First-principles data

beryllium polyphosphate in C2, monoclinic / r2SCAN, of the electrons alone, at long wavelengths / optical anisotropy Δn: 0.025 / refractive index: 1.468
β-K2Te2 in P63/mmc / r2SCAN, of the electrons alone, at long wavelengths / optical anisotropy Δn: 0.534 / refractive index: 2.154
phosphorus(V) nitride in Imm2, orthorhombic / hybrid DFT (HSE06) / theoretical band-gap energy: 2.48 eV; vs experiment: P3N5 (amorphous): optical gap = 5.1 eV (film, approximate value)
Lu2ZrSb2 in P4/nmm, tetragonal / r2SCAN+rVV10 / largest principal value of the plasma frequency tensor: 3.78 eV / plasma frequency anisotropy ωp,mid/ωp,min: 2.4
LiTlS in Pnma, orthorhombic / HSE06+D3 / theoretical smallest direct band-gap energy Eg,dir: 1.98 eV / crystal density: 6.89 g cm⁻³
ZnNi(CN)4 in P42/mcm / r2SCAN, of the electrons alone, at long wavelengths / refractive index: 1.637 / optical anisotropy Δn: 0.135
lead(II) squarate in C2/m, monoclinic / DFT (r2SCAN) / electronic contribution to the dielectric constant: 4.27
RbHgSb in P63/mmc / optB86b-vdW / magnetic moment per atom: 0.00 Bohr magnetons per atom
MgIn2Te4 in I-4 / DFT (r2SCAN) / electronic contribution to the dielectric constant: 7.33 / frequency of the lowest Γ-point optical mode: 51 cm^-1 / maximum phonon frequency ω_max at Γ (with NAC): 264 cm^-1
CaCuSb2 in P4/nmm, wavelength: 633, thickness: 10 / PBEsol, from the optical spectrum / intraband plasma energy ħω_p: 4.88 eV
Nb3TcCo2 in Fmm2, orthorhombic / DFT (r2SCAN) / magnetic moment per atom: 0.00 Bohr magnetons per atom
CsB3O5 in P41 / DFT (r2SCAN) / theoretical smallest direct band-gap energy Eg,dir: 5.08 eV; vs experiment: CsB3O5 (P212121): optical gap = 7.42 eV (absorption edge)
O3-NaScO2 / r2SCAN, of the electrons alone, at long wavelengths / refractive index: 1.886 / optical anisotropy Δn: 0.251
Na2GeS2 in P21/m / DFT (r2SCAN) / theoretical band-gap energy: 0.87 eV
TlCuZrS3 in Cmcm, orthorhombic / DFT (r2SCAN) (remark: or more) / hole effective mass in the heaviest direction: 50 mₑ
Mg3SbN in Pm-3m / r2SCAN+rVV10 / electron band mass: 0.24 mₑ
Mn2SnSeS3 in Amm2 / r2SCAN+rVV10 / E_f: -0.82 eV per atom
Cu6W5S10I6 in P1, triclinic / r2SCAN+rVV10 / theoretical band-gap energy: 0.87 eV
ScGa2Al3 in P4/mmm / DFT (r2SCAN) / magnetic moment per atom: 0.00 Bohr magnetons per atom
Pt4SnB2 in I4/mcm, tetragonal / DFT (r2SCAN) / atomic volume: 15.1 Å3/atom
Cs2Mo3O10 in C2/c, monoclinic / DFT (r2SCAN) (remark: without LO-TO splitting) / highest-frequency Γ mode without LO–TO splitting: 982 cm^-1
RhAu3Sn4 in P2/m, monoclinic / r2SCAN+rVV10 / magnetic moment per atom: 0.00 Bohr magnetons per atom
LuAu in Cmcm, orthorhombic / DFT (r2SCAN) / atomic volume: 22.2 Å3/atom; vs experiment: LuAu (Pm-3m): volume = 21.35 Å³/atom (diffraction)
Al3AsS3 in Pmm2, orthorhombic, gap: HSE06, wavelength: 589, thickness: 500 / an independent-particle absorption spectrum (r2SCAN, shifted to HSE06's gap) / theoretical absorption onset offset E_onset − Eg: 1.00 eV / optical constant n at 589 nm: 2.39 / optical anisotropy Δn (589 nm): 0.017